DFT results

- Hf2WCN2 [P3m1, trigonal]: PBEsol density of states within about 0.2 eV of the Fermi energy 0.499 states/eV per atom, G_H 182.8 GPa, Young's modulus (Voigt–Reuss–Hill average) 453.6 GPa, elastic modulus C11 543.0 GPa, elastic modulus C12 174.0 GPa, elastic modulus C13 108.2 GPa
- erlichmanite (OsS2): PBE volume 15.2 Å³/atom; vs measured: volume 14.79 Å³/atom (diffraction)
- AgLi [I41/amd, tetragonal]: MACE-MPA-0 (machine-learned potential) volume 16.8 Å³/atom; vs measured: AgLi (Pm-3m): volume 15.90 Å³/atom (diffraction)
- hexagonal diamond Si [P63/mmc], +2.4% uniaxial strain along [11-20], other dimensions held: PBE calculated min. direct gap 0.688 eV; vs measured: unstrained Si (phase not stated): smallest direct gap 3.4 eV (4.2 K, at Γ point)
- LiMgN [F-43m]: PET-OMat-S (machine-learned potential) volume 10.5 Å³/atom
- CaZn2P2 [P-3m1]: PET-MAD-S 1.6 (machine-learned potential) volume 19.0 Å³/atom; vs measured: volume 19.31 Å³/atom (diffraction)
- D022 NbGa3, same cell size and shape as NbAl3: PBEsol e-ph resistivity at room temperature (I ∥ ab) 24.30 uOhm cm, phonon-limited electrical resistivity ρ_c at room temperature 25.65 uOhm cm, λ 0.114, electronic mean free path ℓ at room temperature 24.04 nm
- AuAgIn [F-43m, cubic]: PET-OMat-S (machine-learned potential) bulk modulus B 62 GPa
- LiAsCl6 [R-3, rhombohedral]: SCAN (remark: doubtful: it includes the strain energy of another functional's geometry) formation energy per atom -0.91 eV per atom
- rhombohedral Al4C3 [R-3m], at 15 GPa: PBEsol θ_D from elastic constants 944.0 K
- ordered Hf0.5Zr0.5B [P4/mmm, tetragonal]: PBEsol volume 14.0 Å³/atom
- TiCrC2 [R-3m, rhombohedral]: r2SCAN density of states within about 0.2 eV of the Fermi energy 0.470 states/eV per atom, mean Fermi speed 2.965 10⁵ m/s